Simulation summary

MoReS4 (space group P-6m2)
functional: rev-vdW-DF2
net magnetization: 0.1 Bohr magnetons per atom

samarium iron antimonide (SmFe₂Sb₂) (space group I4/mmm)
functional: DFT (PBE)
net magnetization: 2.2 Bohr magnetons per atom

vanadium(II) selenide (space group Cmcm), 4 GPa
functional: DFT (PBE)
net magnetization: 0.0 Bohr magnetons per atom

gadolinium palladium germanide Gd$_{2}$Pd$_{9}$Ge$_{3}$ (space group C2/c)
functional: PBE+U
net magnetization: 1.0 Bohr magnetons per atom

PdFe (space group R-3m), on the lattice of NiFe
functional: DFT (PBE)
net magnetization: 1.5 Bohr magnetons per atom
experimental value: unstrained Fe0.5Pd0.5 (alloy, Fm-3m): saturation moment per atom 1.586 μB

Fe-Ga-Sn compound Fe$_{6}$GaSn (space group P4/mmm), +2.25% [100]/[001] shear strain
functional: DFT (PBEsol)
net magnetization: 1.7 Bohr magnetons per atom

manganous sulfide (space group R-3m), (0001) in-plane biaxial strain of -2.4%
functional: DFT (r2SCAN)
net magnetization: 0.0 Bohr magnetons per atom

Fe-Co-Ni compound Fe$_{2}$CoNi (space group P2/m), -1% axial strain in the [010] direction
functional: DFT (PBEsol)
net magnetization: 1.9 Bohr magnetons per atom

CaBeTiPb2 (space group P4/nmm)
functional: LDA (VWN)
net magnetization: 0.2 Bohr magnetons per atom

bismuth iron oxide (space group R3m)
functional: DFT (PBE)
net magnetization: 0.0 Bohr magnetons per atom
experimental value: BiFeO3 (perovskite): saturation moment per atom 0.01 μB (in a saturating field, 5 K, weak ferromagnetism of canted antiferromagnet, epitaxial film, SQUID magnetometry)

FeO (space group Fm-3m), +2.4% biaxial strain in the (111) plane, other dimensions held
functional: DFT-LDA
net magnetization: 2.0 Bohr magnetons per atom

niobium vanadium oxide Nb$_{3}$VO$_{8}$ (space group P2/m), (001) in-plane biaxial strain of -4.5%
functional: r2SCAN+rVV10
net magnetization: 0.2 Bohr magnetons per atom

SrMgNi4O8 (space group I-4m2), spins ferromagnetic
functional: mBJ
net magnetization: 0.3 Bohr magnetons per atom

Mo-Co compound MoCo (space group P-6m2)
functional: PW91
net magnetization: 0.2 Bohr magnetons per atom

Ca2GeCrO5 (space group Cm)
functional: PBE+U
net magnetization: 0.1 Bohr magnetons per atom

Ca$_{2}$VSi$_{2}$O$_{8}$ (space group P4bm)
functional: PBE+U
net magnetization: 0.1 Bohr magnetons per atom

Co3Cu4Al (space group P3m1)
functional: PW91
net magnetization: 0.6 Bohr magnetons per atom

K-Ni-In compound KNi$_{2}$In$_{9}$ (space group P6/mmm)
functional: DFT (PBE)
net magnetization: 0.0 Bohr magnetons per atom

Co7Pd3 (space group P3m1), +1% uniaxial strain along [1-100]
functional: DFT (PBE)
net magnetization: 1.3 Bohr magnetons per atom

ordered Co$_{2}$Sb$_{0.75}$As$_{0.25}$ (space group P4mm), FM spin arrangement
functional: DFT-LDA
net magnetization: 0.4 Bohr magnetons per atom

TiVO4 (space group P21/m)
functional: DFT (PBEsol)
net magnetization: 0.2 Bohr magnetons per atom

L10 CoPt, FM spin arrangement
functional: DFT (PBE)
net magnetization: 1.1 Bohr magnetons per atom
experimental value: CoPt (P4/mmm): net moment 1.2 μB/atom

PdCoGeSi (space group P4mm)
functional: DFT (PBEsol)
net magnetization: 0.0 Bohr magnetons per atom

Mg-Fe-Ga compound Mg$_{3}$Fe$_{2}$Ga$_{7}$ (space group C2/c)
functional: DFT (PBE)
net magnetization: 0.0 Bohr magnetons per atom

In$_{2}$V$_{2}$O$_{3}$S$_{3}$ (space group C2), collinear AFM, moments changing sign from one (010) plane to the next
functional: DFT (PBE)
net magnetization: 0.0 Bohr magnetons per atom

vanadium(IV) oxide (space group I4$_{1}$/amd)
functional: DFT (PBEsol)
net magnetization: 0.3 Bohr magnetons per atom

CdCl2-type nickelous chloride, (0001) in-plane biaxial strain of -1%
functional: vdW-DF-C09
net magnetization: 0.7 Bohr magnetons per atom

Mn-Fe-Sn compound Mn$_{3}$Fe$_{3}$Sn$_{2}$ (space group P4mm)
functional: DFT (PBE)
net magnetization: 1.6 Bohr magnetons per atom

Co-Rh compound CoRh (space group P4/mmm), 3 GPa
functional: RPBE
net magnetization: 0.9 Bohr magnetons per atom

lead iron oxide PbFe$_{2}$O$_{4}$ (space group Cc), +1.5% [010]/[001] shear strain
functional: DFT-LDA
net magnetization: 0.0 Bohr magnetons per atom

Sr$_{2}$RhO$_{2}$S$_{2}$ (space group Imm2), +0.75% axial strain in the [001] direction
functional: DFT (PBE)
net magnetization: 0.1 Bohr magnetons per atom

Ti-Cr-Bi compound TiCrBi (space group P-62m)
functional: rev-vdW-DF2
remark: doubtful
net magnetization: 0.8 Bohr magnetons per atom